Calculated properties

We ran r²SCAN+D3 on β-FeSe (space group P4/nmm) (remark: in its own antiferromagnetic order) and found that its net magnetic moment μ is 0.00 Bohr magnetons per atom. When ε-Cu₃Sn (space group Cmcm) is calculated with BEEF-vdW, the lattice parameter along the a axis is 5.610 angstrom, the length of lattice vector b is 49.122 angstrom and the unit cell dimension c is 4.363 angstrom. In the lab, it shows a = 5.52, b = 47.79, c = 4.333 Å (293 K, diffraction, on the paper's own axes). We ran HSE06 on Pb4(BO3)2(SO4) (space group P21/c) (on the r2SCAN structure) and found that its calculated band gap is 4.21 eV. Measurements on Pb4(BO3)2(SO4) (P21/c) find a band gap of 4.03 eV (monoclinic). We ran HSE06 with spin-orbit coupling on cubic Ag₂O₄W (at the r2SCAN geometry) and found that its calculated direct gap Eg^dir is 3.22 eV. Measurements on it find a band gap of 3.21 eV (powder, diffuse reflectance). When BaCuTeF (space group P4/nmm) is calculated with BLYP, the lattice parameter along the a axis is 4.529 angstrom and the unit cell dimension c is 9.776 angstrom. When it is measured, a = 4.43, c = 9.371 Å (cell quoted from ICSD entry 245624). We ran r²SCANh on BaCuEr₂O₅ (space group Pnma) (remark: 4f levels left out) and found that its calculated direct gap Eg^dir is 3.01 eV. We ran r²SCAN0 on tetragonal CsO₂ and found that its calculated direct gap Eg^dir is 3.68 eV. When tetragonal InTe₂Tl (space group I4/mcm) is calculated with rev-vdW-DF2, the lattice parameter along the a axis is 8.530 angstrom and the unit cell dimension c is 7.243 angstrom. Measurements on InTe2Tl (I4/mcm) find a = 8.494 Å. We ran PBE on Zr2Ag (space group I4/mmm) and found that its volume per atom is 21.5 A^3/atom. In the lab, it shows a volume of 21.08 Å³/atom (diffraction). When La₂O₇Ti₂ (space group P2₁) is calculated with vdW-DF2, the E_f is -3.69 eV/atom. We ran optB88-vdW on cubic CaO₃Zr and found that its calculated band gap is 3.37 eV. When α-P₄S₃ (space group Pnma) is calculated with r²SCAN, the lattice parameter along the a axis is 10.728 angstrom, the length of lattice vector b is 9.833 angstrom and the unit cell dimension c is 14.334 angstrom. In the lab, it shows a = 10.456, b = 9.548, c = 13.625 Å (diffraction, on the paper's own axes). When tetragonal KN3 (space group I4/mcm) (on the r2SCAN structure) is calculated with PBEsol (remark: on the structure from r²SCAN), the optical permittivity ε_opt is 2.58. Experiment gives KN3 (I4/mcm) an electronic permittivity of 2.3. We ran PBE0 on CdNa₂S₄Sn (space group C2) (r2SCAN+rVV10 optimized structure) and found that its calculated direct gap Eg^dir is 3.65 eV. We ran rev-vdW-DF2 on rock-salt CsH (space group Fm3̄m) and found that its E_f is -0.25 eV/atom. In the lab, it shows a formation enthalpy of -54.2 kJ/mol (at 298 K, from a table of recommended values). We ran PBE on auricupride (AuCu₃) and found that its volume per atom is 13.5 A^3/atom. Measurements on it find a volume of 13.08 Å³/atom (diffraction). We ran HSEsol on calcite-type BFeO₃ and found that its m_spin(Fe) is 4.07 μ_B. In experiments on it, the ordered moment is 4.7 μB (for Fe, at 77 K). When BrLaO (space group P4/nmm) is calculated with vdW-DF-cx, the lattice parameter along the a axis is 4.124 angstrom and the unit cell dimension c is 7.339 angstrom. In experiments on it, a = 4.159 Å (PbFCl type). We ran revPBE on O₈Te₃Zr (space group Ia3̄) and found that its calculated band gap is 3.74 eV. We ran PBE0 on tetragonal zircon BiO₄V (space group I4₁/amd) and found that its shear modulus (isotropic average) is 39.1 GPa, its Young's modulus (isotropic average) is 106 GPa, its isotropic Poisson's ratio is 0.356, its elastic stiffness constant C11 is 194 GPa, its elastic stiffness constant C12 is 48.9 GPa and its elastic stiffness constant C13 is 92.3 GPa. We ran BLYP on pseudobrookite-type MgO₅Ti₂ and found that its lattice parameter along the a axis is 3.766 angstrom, its length of lattice vector b is 9.889 angstrom and its unit cell dimension c is 10.226 angstrom. When it is measured, a = 3.739, b = 9.719, c = 10.016 Å (powder XRD, on the paper's own axes). We ran HSEsol on Ba2YGaTe5 (space group Cmc21) and found that its volume per atom is 34.5 A^3/atom. As measured, it has a volume of 34.73 Å³/atom (153 K, diffraction). We ran PBE+U on stannite-type CoCu₂S₄Sn (remark: in its own antiferromagnetic order) and found that its net magnetic moment μ is 0.00 Bohr magnetons per atom. We ran G0W0@r²SCAN, plus r²SCAN's shift by spin-orbit coupling on defect chalcopyrite CdIn₂Te₄ (space group I4̄) (r2SCAN+rVV10 optimized structure) and found that its calculated band gap is 1.60 eV. As measured, it has a band gap of 1.26 eV.